First-principles data

- Nb3TeBr7 (#156), in the Nb3TeI7 lattice: LDA electron effective mass 2.12 electron masses
- Sr2IrRhZn4 (#38), shear strain of +2.25% between the [001] and [100] directions: r²SCAN mean distance to the nearest neighbour 2.678 Å, shortest distance from Ir to its first shell of neighbours 2.542 Å, longest distance from Ir to its first shell of neighbours 2.559 Å
- C12Cl8N4S2 (#12): SevenNet-l3i5+D3(BJ) (machine-learned potential) (remark: doubtful: it relaxed to a cell whose proportions differ from the given one's by over 8%; without LO-TO splitting) highest zone-center phonon 1468 cm⁻¹
- Ag2Sn3PbAs6 (#1): MACE-MPA-0 (machine-learned potential) bulk modulus 44 GPa
- BaCa2Ag3O6 (C2/m): HSE (remark: doubtful: it includes the strain energy of another functional's geometry) formation energy -1.34 eV per atom
- CePd2Zn3 (#191), in the CeFe2Zn3 lattice: GGA-PBEsol density of states within about 0.4 eV of the Fermi level 1.649 states/eV per atom, largest spin moment on one atom 0.000 μB
- KSnAs (#186), biaxially strained by -2% in the (10-10) plane: LDA computed band gap 0.45 eV; vs measured: unstrained KSnAs (P63mc): band gap 0.65 eV (powder, diffuse reflectance)
- C6H6O7 (P212121), at 0.5 GPa: r2SCAN+rVV10 (remark: doubtful) hole mass (harmonic mean over directions) 7.312 m_e